Task: estimate the r²SCAN+D3(BJ)-ATM result for the (110) surface of Sc4InN5 (I4/mmm) (9.1 Å film).
Answer: computed band gap Eg 1.24 eV

Task: estimate the GLLB-SC result for the ordered Hf0.5Ti0.5O2(100) surface (No. 119) (3.9 Å thick layer).
Answer: computed band gap Eg 6.17 eV
In experiments on Hf0.5Ti0.5O2 (orthorhombic, Pbcn), the optical gap is 3.42 eV (nanostructure, nanocrystalline sputtered film, allowed indirect transition, optical transmission).

Task: estimate the PBEsol result for CuCoRu2 (No. 47) (remark: doubtful).
Answer: computed band gap Eg 0.00 eV

Task: estimate the HSE06@PBE result for HfSiO4 (I41/amd).
Answer: computed band gap Eg 7.49 eV
Experiment gives HfSiO4 (amorphous) a band gap of 6.0 eV.

Q: What does PW91 give for the (110) surface of Mn2GaAl (Pmmm) (6.5 Å film)?
A: The computed band gap Eg is 0.00 eV.

Task: estimate the PBE result for the ordered Mg0.2Zn0.8S(100) surface (No. 82) (4.3 Å thick layer).
Answer: computed band gap Eg 2.23 eV

Task: estimate the LAK result for a freestanding sheet of ordered W0.5Mo0.5O3 (No. 38) (2 layers thick) (remark: doubtful: so small a gap may close between the k-points).
Answer: computed band gap Eg 0.05 eV

Q: What does PBEsol give for the VHfSi(100) surface (No. 129) (3.6 Å thick layer)?
A: The computed band gap Eg is 0.00 eV.

Q: What does PBE0@PBE give for the AlIn2P2As(010) surface (No. 8) (6.2 Å thick layer)?
A: The computed band gap Eg is 1.95 eV.

Task: estimate the PBEsol result for the Ni6Ge2P(10-10) surface (No. 189) (15.9 Å thick layer).
Answer: computed band gap Eg 0.00 eV

Q: What does PBEsol give for a film, in (111) orientation, of Pt3Ti (roughly 9 Å in thickness, outermost Pt sites occupied by Ir)?
A: The computed band gap Eg is 0.00 eV.

Task: estimate the HSE06@PBE result for a sheet of 2H-WS2 (P63/mmc) (4 layers).
Answer: computed band gap Eg 1.64 eV
In experiments on WS2 (2H monolayer, P63/mmc), the optical gap is 1.95 eV (monolayer, film, 280 K, photoluminescence).

Task: estimate the PBE result for the ZnYAsO(100) surface (No. 129) (7.9 Å thick layer).
Answer: computed band gap Eg 0.94 eV
When bulk ZnYAsO (P4/nmm) is measured, the band gap is 1.9 eV (optical).

Task: estimate the RPBE result for a freestanding sheet of WSSe (No. 164) (1-layer).
Answer: computed band gap Eg 1.80 eV
Experiment gives WSSe (P3m1) an optical gap of 1.84 eV (film, 1 layer, photoluminescence band centre).

Q: What does PBEsol+D3(BJ) give for a freestanding sheet of ordered Sn0.5Ge0.5Bi2Te4 (No. 8) (2 layers thick)?
A: The computed band gap Eg is 0.00 eV.

Task: estimate the HSE06 result for a sheet of GeSb2S2Te2 (R3m) (1 layer).
Answer: computed band gap Eg 0.29 eV

Task: estimate the LDA (VWN) result for a film, in (110) orientation, of Al2CoIr (roughly 8 Å in thickness, outermost Al sites occupied by Ge).
Answer: computed band gap Eg 0.00 eV

Q: What does HSE06@PBE give for aluminium chloride (AlCl3) (No. 12)?
A: The computed band gap Eg is 6.62 eV.

Q: What does HSE06 give for a sheet of SnPbSSe?
A: The computed band gap Eg is 1.70 eV.

Task: estimate the RPBE result for the alpha-quartz germania(0001) surface (No. 154) (7.7 Å thick layer).
Answer: computed band gap Eg 2.31 eV
As measured, bulk GeO2 (hexagonal, quartz type, P3121) has a band gap of 6.6 eV.

Task: estimate the HSE06 result for ordered Na0.5Li0.5Cl (No. 123).
Answer: computed band gap Eg 7.05 eV

Q: What does HSE06@PBE give for alpha-cadmium sulphate?
A: The computed band gap Eg is 4.89 eV.

Q: What does PBEsol give for the HgP4(010) surface (No. 14) (10.4 Å thick layer)?
A: The computed band gap Eg is 0.48 eV.

Task: estimate the PBEsol result for CsCl-type AgLi.
Answer: computed band gap Eg 0.00 eV